First-principles data

V$_{2}$AgLaO$_{6}$ (P4/mmm), at 8 GPa | LAK | magnetic moment: 0.20 μ_B/atom
BiMg$_{2}$ (I4/mmm) | DFT (r2SCAN) | atomic volume: 25.5 Å³/atom
TaHfSi (Pnma) | DFT-PBEsol | atomic volume: 17.2 Å³/atom
GeBi2Se2Te2, sheet | DFT (LDA) | theoretical smallest direct gap: 0.487 eV
Al$_{2}$Ni$_{5}$Pt (R$\bar{3}$m), at 6 GPa | EAM (force field) | atomic volume: 11.9 Å³/atom
CrCuBa$_{4}$O$_{6}$ (Cmcm) | PBE+U | maximum atom-resolved spin moment: 2.910 Bohr magnetons
YHfC2 (R-3m) | PET-MAD-S 1.6 (machine-learned potential) | lowest Γ-point phonon frequency excluding acoustic modes (imaginary reported as negative): 140.7 cm-1
CdZn3Te4 (Cm), -1.5% biaxial strain in the (001) plane | HSE06@PBE | theoretical band gap: 1.90 eV
cubic PdSe$_{2}$ | RPBE | theoretical band gap: 0.00 eV [measured: PdSe2 (orthorhombic, Pbca): band gap = 0.4 eV (polycrystal, thermal gap, p-type)]
Sr$_{4}$P$_{3}$ (I$\bar{4}$3d) | PET-OMat-S (machine-learned potential) | Voigt–Reuss–Hill shear modulus: 19.12 GPa | isotropic Young's modulus in the Voigt–Reuss–Hill (VRH) scheme: 49.16 GPa | elastic stiffness constant C$_{11}$: 78.98 GPa | elastic stiffness constant C$_{12}$: 17.77 GPa | elastic stiffness constant C$_{44}$: 13.82 GPa
ordered Cd$_{0.75}$Zn$_{0.25}$Se (P3m1), -2.25% (0001) biaxial strain | DFT-PBEsol | hole effective mass (harmonic mean over directions): 0.164 m₀ | strain energy: 8.134 meV/atom | average in-plane stress (tensile positive): -2.050 GPa
Fe$_{4}$Zr$_{3}$Sb$_{2}$ (P$\bar{6}$2m), under uniaxial strain of +4.5% in the [11$\bar{2}$0] direction | DFT-PBE | atomic volume: 17.4 Å³/atom
chalcopyrite-type ZnGeP$_{2}$ | DFT-PBE | incompressibility: 74 GPa [measured: bulk modulus = 79 GPa (energy-dispersive x-ray diffraction in a diamond anvil cell)]
SrCaZr2O6 (P4/mmm) | DFT (LDA) (remark: doubtful) | hole effective mass (harmonic mean over directions): 1.216 m₀
InGaS2 (R3m) | PBEsol+D3(BJ) | effective mass of electrons: 0.15 m₀
Y2ScGaN4 (R-3m) | DFT (LDA) | effective mass of electrons: 0.30 m₀
AlTi$_{4}$N$_{3}$ (P6$_{3}$/mmc), under uniaxial strain of -1.2% in the [11$\bar{2}$0] direction | PET-MAD-S 1.6 (machine-learned potential) | atomic volume: 11.2 Å³/atom [measured: unstrained AlTi4N3 (P63/mmc): volume = 11.33 Å³/atom (diffraction)]
ordered InSe$_{0.5}$S$_{0.5}$, sheet | DFT-PBEsol | lattice parameter a: 3.908 Å | mean NN distance: 2.575 Å | thickness between the outermost atoms: 5.246 Å
Nb$_{3}$ZrSi$_{2}$Ge$_{2}$ (Pmm2), +0.8% (001) biaxial strain | DFT-PBEsol | DOS near E$_{F}$ (about ±0.2 eV): 0.550 states/eV per atom | average in-plane stress (tensile positive): 2.730 GPa
ordered Zr$_{0.5}$Ti$_{0.5}$Si (P2$_{1}$/m) | MACE-MPA-0 (machine-learned potential) | atomic volume: 16.3 Å³/atom
Ga$_{2}$Hg$_{2}$Mn (Fmmm), -2.4% (001) biaxial strain | DFT-PBE (remark: not the ground state) | DOS near E$_{F}$ (about ±0.2 eV): 0.476 states/eV per atom | DOS spin polarization near E$_{F}$: -76.68 % | maximum atom-resolved spin moment: 1.443 Bohr magnetons
ordered Al$_{0.5}$Ga$_{0.5}$N (P3m1), under uniaxial strain of -1.5% in the [1$\bar{1}$00] direction | DFT-PBE | atomic volume: 11.1 Å³/atom
GaAl$_{2}$In$_{2}$P$_{5}$ (C2) | DFT-PBE | effective mass of electrons: 0.12 m₀
trigonal Te (P3121), +2% biaxial strain in the (0001) plane, other dimensions held | DFT-PBE | strain energy: 2.574 meV/atom | average in-plane stress (tensile positive): 0.573 GPa